Crystal	Symmetry	System	Method	Atomic volume [Å³ per atom]	experiment
rhombohedral NaLaIn₂Cl₆	R3	-	GGA-PBEsol	31	-
tetragonal BaPbF₄	P4/mmm	-	PBEsol+D3	18	-
trigonal BaYCu₂Ge₂	P3̄m1	-	GGA-PBEsol	21	-
KCO2H	Cmcm	-	vdW-DF-cx	14	-
α-beryllium oxide	-	uniaxial strain ε = +1.2% along [11̄00]	GGA-PBEsol	7	unstrained BeO (P63mc): volume = 6.90 Å³/atom (diffraction)
trigonal SrLaAg₂Ge₂	P3̄m1	-	r²SCAN	25	-
tetragonal Ti₃Mo₂	I4/mmm	-	PET-OMAD-S (machine-learned potential)	16	-
orthorhombic Cs₂InSb	Amm2	-	PBEsol+D3(BJ)	44	-